Crystal	Symmetry	System	Method	Result	experimental value
trigonal Pb1 Se2 Te1 Zn2	P3m1, no. 156	-	r²SCAN0	theoretical band gap 1.8 eV	-
Pb3O4	Pbam	-0.5% biaxial strain in the (001) plane	HSE12s	theoretical band gap 2.0 eV	unstrained Pb3O4 (P42/mbc): band gap 2.1 eV (powder, optical)
cubic Mo7 Ru1	Im-3m, no. 229	lattice parameters set to V7Ru values	HISS	Poisson's ratio (Hill average) 0.328; longitudinal speed of sound in a polycrystal 8.240 km/s; transverse speed of sound in a polycrystal 4.171 km/s; elastic Debye temperature 594.9 K	-
monoclinic Cd1 I1 Sb1 Se2	C2/m, no. 12	-	B3PW91	theoretical smallest direct gap 2.136 eV	-
Zn2HgS2Te	I-4m2	-	DD-r²SCANH	theoretical smallest direct gap 1.251 eV	-
BaTiAs2O8	P-3	-	WC	theoretical band gap 2.8 eV	-
monoclinic As1 Co1 S3	C2/m, no. 12	-	DFT (LDA)	density of states within about 0.2 eV of the Fermi level 0.063 states/eV per atom	-
h-BN	P63/mmc	-4.5% biaxial strain in the (0001) plane	DFT (LDA)	theoretical band gap 3.7 eV	unstrained BN (h-BN, P63/mmc): band gap 6.1 eV